Crystal; Symmetry; Case; measured; Theory; Volume [Å³/atom]
tetragonal MoZrN2; P4/mmm; -; -; PET-OMat-S (machine-learned potential); 11
InAlN2; I-42d; -; -; PET-OMat-S (machine-learned potential); 13
tetragonal Ta5Ge3; I4/mcm; +1% biaxial strain in the (001) plane; -; PBE; 17
monoclinic MgCoGe2N4; Cm; -; -; MACE-MPA-0 (machine-learned potential); 13
rhombohedral TiSn3S8; R-3m; +1% uniaxial strain along [11-20]; -; PET-MAD-S 1.6 (machine-learned potential); 23
zinc-blende gallium mononitride; F-43m; -; GaN (P63mc): volume = 11.52 Å³/atom (diffraction); r²SCAN; 11
orthorhombic MnCoF4; Cmmm; -1.6% uniaxial strain along [100]; -; MACE-MPA-0 (machine-learned potential); 13
tetragonal BaSnHf2O6; P4/mmm; -; -; PBEsol; 14
wurtzite cadmium(II) selenide; -; +1.5% uniaxial strain along [11-20]; unstrained CdSe (P63mc): volume = 28.05 Å³/atom (diffraction); MACE-MPA-0+D3(BJ) (machine-learned potential); 29
monoclinic ZrGeSiN4; Pm; -; -; PET-OMAD-S+D3(BJ) (machine-learned potential); 12
tetragonal LuFeBC; P4mm; -; -; MACE-MPA-0 (machine-learned potential); 12
tetragonal Fe6CoPt; P4/mmm; -0.8% biaxial strain in the (100) plane; -; EAM (force field); 11
rhombohedral ordered Ge0.75Si0.25S2; R-3m; -; -; PET-OMAD-S (machine-learned potential); 18
W3Mo4; R3m; -0.75% uniaxial strain along [0001]; -; PBEsol; 15
orthorhombic MnCo2Ni; Pmma; +2% uniaxial strain along [010]; -; PBE; 11
Al2B4N5P; P3m1; at 3 GPa; -; rev-vdW-DF2; 11